GaN in P63/mmc / DFT-PBE / ρ_calc: 5.948 g/cm3 / mean distance to the closest neighbouring atom: 1.920 Å / a: 3.325 Å / lattice parameter c: 4.884 Å / minimum pair distance r_min around Ga sites: 1.920 Å; vs measured: GaN (hexagonal, P63mc): density = 6.07 g/cm³
rock-salt CaS in Fm-3m, uniaxial [001] strain of -1% / DFT-PBE / average volume per atom: 23.2 Å³/atom; vs measured: unstrained CaS (Fm-3m): volume = 23.03 Å³/atom (diffraction)